{"compound": "LiLa2AgO2Se2", "space_group": "P-4m2", "method": "MACE-MPA-0 (machine-learned potential)", "cell volume per atom [Å³/atom]": 19.6}
{"compound": "V2W", "space_group": "C2/m", "method": "HSE06 hybrid DFT", "cell volume per atom [Å³/atom]": 14.0}
{"compound": "monoclinic Cu₂AgAsS₄", "space_group": "#5", "method": "DFT (PBEsol)", "cell volume per atom [Å³/atom]": 19.1}
{"compound": "Al10As8BiP", "space_group": "P-4", "method": "DFT (PBEsol)", "cell volume per atom [Å³/atom]": 23.4}
{"compound": "tetragonal Rh₂AgCu₃", "space_group": "#123", "method": "r2SCAN meta-GGA", "cell volume per atom [Å³/atom]": 13.3}
{"compound": "GaS", "space_group": "Cm", "method": "DFT-LDA", "cell volume per atom [Å³/atom]": 20.7, "measured": "GaS (P63/mmc): volume 21.57 Å³/atom (diffraction)"}
{"compound": "monoclinic Sn₂Ge₈S₂Te₇Se", "space_group": "#6", "method": "DFT (PBEsol)", "cell volume per atom [Å³/atom]": 25.2}
{"compound": "orthorhombic Y₆Rh₄Zn₅Au", "space_group": "#38", "method": "r2SCAN meta-GGA", "cell volume per atom [Å³/atom]": 20.4}
{"compound": "tetragonal ordered Hg₀.₇₅Zn₀.₂₅Se", "space_group": "#121", "method": "AM05", "cell volume per atom [Å³/atom]": 28.3}
{"compound": "orthorhombic CoPdZrSi₂", "space_group": "#22", "method": "HSE06 hybrid DFT", "cell volume per atom [Å³/atom]": 14.3}
{"compound": "rocksalt lanthanum arsenide", "space_group": "#225", "method": "r2SCAN meta-GGA", "cell volume per atom [Å³/atom]": 29.8, "measured": "volume 29.09 Å³/atom (diffraction)"}
{"compound": "orthorhombic BaSrCa₂Sn₂", "space_group": "#31", "method": "DFT (PBEsol)", "cell volume per atom [Å³/atom]": 35.2}
{"compound": "tetragonal MgHgGePbP₄", "space_group": "#82", "method": "HSE06 hybrid DFT", "cell volume per atom [Å³/atom]": 24.2}
{"compound": "monoclinic dicopper tin trisulfide", "space_group": "#8", "method": "PET-MAD-S 1.6 (machine-learned potential)", "cell volume per atom [Å³/atom]": 20.0, "measured": "Cu2SnS3 (Cc): volume 20.06 Å³/atom (293 K, diffraction)"}
{"compound": "MgSnSb2", "space_group": "I-42d", "method": "HSE06 hybrid DFT", "cell volume per atom [Å³/atom]": 34.6}
{"compound": "tetragonal Cs₂CaCl₂I₂", "space_group": "#139", "method": "HSE06 hybrid DFT", "cell volume per atom [Å³/atom]": 42.0}